Simulation summary

## Ti3C2N (I4/mmm)
SevenNet-l3i5 (machine-learned potential) results
incompressibility: 249 GPa

## Zr3SiSe (Cmcm), +2.4% biaxial strain in the (001) plane
r2SCAN results
unit-cell parameter a: 3.756 Å
cell length b: 12.74 Å
cell length c: 8.903 Å
density: 5.934 g/cm3
mean NN distance: 2.665 Å
shortest bond length from Zr to its first coordination sphere: 2.539 Å

## ilmenite-type zinc metasilicate
rigid-ion Morse (force field) results
volume per atom: 9.1 A^3/atom
lab value: ZnSiO3 (C2/c): volume 11.05 Å³/atom (diffraction)

## RbSnInBr6 (P312)
PBEsol results
incompressibility: 11 GPa

## Si2GeSn (R-3m)
HISS results
remark: doubtful
theoretical direct gap E_g,dir: 0.669 eV

## ZrCl3Br (Pmn21)
B3LYP results
theoretical direct gap E_g,dir: 5.440 eV

## CsCl-type cobalt monosilicide, +0.5% [001] uniaxial strain
HSE12s results
remark: without LO-TO splitting
top zone-centre optical mode: 275 cm^-1
lab value: unstrained CoSi (B20 cubic, P213): highest zone-centre phonon 423.4 cm⁻¹ (single crystal, 40 K, inelastic neutron scattering)

## wurtzite indium phosphide, +1.5% axial strain along [1-100] at fixed cross-section
GFN1-xTB (tight binding) results
remark: without LO-TO splitting
top zone-centre optical mode: 329 cm^-1
lab value: unstrained InP (zinc blende (B3), F-43m): highest zone-centre phonon 306.9 cm⁻¹ (confocal micro-Raman)

## Sr2YS3 (P-3m1)
r2SCAN results
product of resistivity and electron mean free path along the c direction: 135.8 10⁻¹⁶ Ω m²

## BeCdSSe (Pmc21)
PBEsol results
average electron effective mass: 0.19 mₑ

## FeCoNi2 (P4/mmm), ε_biax = +1% in the (001) plane
OFR2 results
magnetization M: 1.42 μ_B/atom

## Zr6CuSn (Pm-3)
r2SCAN+D3(BJ)+SOC results
volume per atom: 20.8 A^3/atom